Computed values

Experimentally, HfB2 (P6/mmm) has a shear modulus of 223 GPa (ceramic) and a Young's modulus of 500 GPa (polycrystal). Within GGA-PBEsol, AlB2-type hafnium diboride is found to have a density of states within about 0.4 eV of the Fermi level of 0.089 states/eV per atom, a shear modulus (Hill average) of 257.9 GPa, a Young's modulus (Hill average) of 584.7 GPa, an elastic constant C11 of 630.0 GPa, an elastic constant C12 of 65.25 GPa and an elastic constant C13 of 133.4 GPa.
Within GGA-PBE, rock-salt hafnium(IV) carbide (space group Fm-3m, #225) (+3% uniaxial strain along [001]) is found to have a resistivity times mean free path, ρλ (along c) of 26.73 10⁻¹⁶ Ω m², an energy relative to the unstrained cell of 14.66 meV/atom and a uniaxial stress, positive in tension of 12.03 GPa.
Experiment gives unstrained ZnGeN2 (Pna21) a volume of 11.40 Å³/atom (diffraction). zinc germanium dinitride (space group R-3m, #166) (+2.4% biaxial strain in the (0001) plane) was studied in GGA-PBE, where its volume equals 10.4 Å³/atom.
Experimentally, CdTe (F-43m) has a band gap of 1.4 eV (zincblende). Within MS2, zinc-blende CdTe (space group F-43m) is found to have a calculated band gap of 1.02 eV.
Experiment gives Ta (Im-3m) a volume of 18.01 Å³/atom (diffraction). Ta (space group Im-3m) was studied in LAK, where its volume equals 19.0 Å³/atom.
intermetallic NbAl (space group I41/amd, #141) was studied in r²SCAN, where its density of states within about 0.2 eV of the Fermi level equals 0.504 states/eV per atom, its mean Fermi velocity equals 4.766 10⁵ m/s, its Drude plasma energy (mean over directions) equals 4.524 eV, its Drude plasma energy (in the basal plane) equals 3.825 eV, its Drude plasma energy (along c) equals 5.670 eV and its resistivity times mean free path, ρλ (mean over directions) equals 12.88 10⁻¹⁶ Ω m².
Within r²SCAN, B2 RuGa (space group Pm-3m) (at 3 GPa) is found to have a phonon-limited resistivity at 300 K of 9.7 μΩ cm.
YScGaN3 (yttrium scandium gallium nitride) (space group P3m1, #156) was studied in PBE0, where its calculated smallest direct gap equals 3.682 eV.
Within GGA-PBEsol, Cs2AgBiCl6 double perovskite (space group Fm-3m) (at 4 GPa) is found to have a lowest optical phonon at the zone centre (negative if imaginary) of -36.54 cm⁻¹.
Within GGA-PBEsol, Ga2AlP3 (gallium aluminum phosphide) (space group P3m1, #156) is found to have an elastic Debye temperature of 457.9 K.
Within GGA-PBEsol, tetragonal barium iron arsenide (space group I4/mmm, #139) is found to have a density of states within about 0.2 eV of the Fermi level of 0.665 states/eV per atom.
CdZnSe2 (cadmium zinc selenide) (space group P-4m2, #115) was studied in GGA-PBEsol (remark: without LO-TO splitting), where its top optical phonon equals 203 cm-1.